| Crystal | Space group | Case | Method | Remark | Result | measured |
|---|---|---|---|---|---|---|
| HfZrTiSe6 | - | sheet, biaxially strained in plane by -0.75% | HSE06 | doubtful: the step to a band edge, which was taken from another method's bands, may not hold here | calculated smallest direct gap 1.297 eV | - |
| cubic AgCuPdSb | F-43m | - | PET-MAD-S 1.6 (machine-learned potential) | - | lowest optical phonon at the zone centre (negative if imaginary) 73.44 cm⁻¹ | - |
| CaPbTi2O6 | P4/mmm | - | PBEsol | doubtful | hole mass (harmonic mean over directions) 1.361 m_e | - |
| Al | Fm-3m | - | LDA | - | volume 16 Å³/atom | volume 16.41 Å³/atom (diffraction) |